First-principles data

ordered Hf0.5Zr0.5B2 (P6/mmm) was studied in r²SCAN, where its calculated electronic band gap equals 0.0 eV.

In4CuAu2 (R-3m) was studied in BEEF-vdW, where its average volume per atom equals 24 Å3/atom.

CmS2 (Fm-3m) was studied in PBEsol+U, where its magnetization M equals 2.1 μ_B/atom.

Pd3PtGe4 (Pm) was studied in r²SCAN, where its theoretical density equals 10.29 g/cm3, its average distance from each atom to its closest neighbor equals 2.488 Å, its lattice parameter along the a axis equals 5.749 Å, its cell parameter along the b axis equals 3.627 Å, its unit cell dimension c equals 6.226 Å and its lattice angle β of the conventional cell equals 90.05 °.

Within HSE06+D3, C12H4F4Cl2Se2 (P-1) is found to have a calculated electronic band gap of 2.6 eV.

Within MS-B86bl, SnZn8Sr4GeSi6 (I-42m) (under 5 GPa) is found to have a calculated electronic band gap of 0.0 eV.

Within PBEsol, Pb3Mg3SSe5 (P3m1) (+4.5% shear strain between [0001] and [1-100]) is found to have a strain energy E_s of 6.488 meV per atom and a σ_shear of 1.952 GPa.

Experimentally, BaZrO3 (Pm-3m) has a volume of 14.73 Å³/atom (diffraction). BaZrO3 (barium zirconate) (R-3) was studied in mBEEF, where its average volume per atom equals 17 Å3/atom.

Experiment gives unstrained In2Au (Fm-3m) a band gap of 0 eV (a metal, no gap). blue gold (In2Au) (+1.5% axial strain in the [111] direction) was studied in HISS, where its calculated electronic band gap equals 0.0 eV.

ilmenite-type magnesium metagermanate (R-3) (-1.5% axial strain in the [1-100] direction) was studied in optPBE-vdW (remark: doubtful), where its direction-averaged hole mass m_h (harmonic mean) equals 1.690 mₑ.

AlPt3 (I4/mmm) was studied in r²SCAN, where its density of states within about 0.2 eV of the Fermi energy equals 0.909 states/eV per atom and its average Fermi velocity equals 3.196 10⁵ m/s.

Within r²SCAN+D3(BJ), AgBC4PN3 (R3m) (-2.4% axial strain in the [11-20] direction) (remark: doubtful) is found to have a direction-averaged hole mass m_h (harmonic mean) of 2.185 mₑ.

K2HfPoO6 (Fm-3m) was studied in PBEsol, where its bulk modulus K equals 147 GPa.

ordered Mg0.125Zn0.875Te (I-42m) was studied in PBEsol, where its calculated minimum vertical band gap equals 1.314 eV.

Within r²SCAN, InCuRhZr (F-43m) is found to have an average volume per atom of 17 Å3/atom.

SnCdTlKS4 (I222) was studied in PBEsol, where its ΔH_f equals -0.7 eV atom⁻¹.

MoTeSe (Pmn21) was studied in r²SCAN, where its calculated electronic band gap equals 0.0 eV.

In the lab, Sr2CuO2Cl2 (I4/mmm) shows a volume of 17.63 Å³/atom (diffraction). Within LDA, Sr2CuO2Cl2 (strontium copper oxychloride) (I4/mmm) is found to have an average volume per atom of 16 Å3/atom.

C12H12Te4 (C2/m) (under 4.5 GPa) was studied in HSEsol, where its calculated minimum vertical band gap equals 0.774 eV.

Tl3AlNi6Y2 (C2/m) was studied in vdW-DF-C09, where its density of states within about 0.4 eV of the Fermi energy equals 0.878 states/eV per atom.

Within HSE06, Bi2O2Te (bismuth oxytelluride) (I4/mmm) (biaxial ε_∥ = +2.4%, (100) plane) is found to have a calculated electronic band gap of 0.0 eV.

Within SCAN+rVV10, ordered GaTe0.25Se0.75 (R3m) is found to have a calculated electronic band gap of 1.1 eV.

HfSiO4 (hafnium silicate) (Cmmm) was studied in GW (G0W0@HSE06), where its calculated minimum vertical band gap equals 4.372 eV.

Within r²SCAN, Zn4FeSc2Ge2 (I4/mmm) (without spin polarization) is found to have a density of states within about 0.4 eV of the Fermi energy of 0.498 states/eV per atom and an energy relative to the ferromagnetically initialized state of 1023 meV per Fe atom.